Simulation summary

With RS-DDH, we obtain for W3MoSe3Te5 in P3m1 a computed widest DOS gap near the Fermi level EF of 0.822 eV and a computed electronic gap between occupied and empty levels of 0.822 eV.
Calculations on V₈O₁₉N in #1 with r²SCAN+D3(BJ) yield a computed widest DOS gap near the Fermi level EF of 1.386 eV and a computed electronic gap between occupied and empty levels of 1.386 eV.
With DFT-PBEsol, we obtain for neutral antisite arsenic on the palladium sublattice (As_Pd) (14-fold site) in Pd₃As in #1 (32-atom supercell, Pd-rich conditions) a formation energy E_f of 2.85 eV.
With DFT (LDA), we obtain for a sheet of YBiO2I2 in P4mm (1 layer) (remark: doubtful) an ionization energy of 6.35 eV.
Calculations on molybdenum incorporated on the indium sublattice (Mo_In) in hexagonal YInO₃ in #185 (on 1 of 6 sublattice sites) with DFT-HSE06 yield a computed widest DOS gap near the Fermi level EF of 1.838 eV, a computed electronic gap between occupied and empty levels of 1.034 eV and a net spin magnetic moment per cell of 1 Bohr magnetons. In the lab, undoped YInO3 (P63cm) shows a band gap of 3.8 eV (powder, diffuse reflectance edge).
Calculations on c-Zr₃N₄ in #220 with DFT-HSE06 yield a volume per atom of 10.9 A^3/atom. As measured, it has a volume of 10.94 Å³/atom (diffraction).
Calculations on a 2D form of BiTe₂ in #12 (1L) with r²SCAN+D3(BJ) yield a directionally averaged hole effective mass (harmonic mean) of 0.194 m_e.
Calculations on a neutral O interstitial in Ti5Sn3O in P63/mcm (36-atom cell, from the pure elements) with r²SCAN+D3(BJ)-ATM (remark: doubtful: it includes the strain energy of another functional's geometry) yield a formation energy E_f of -2.57 eV.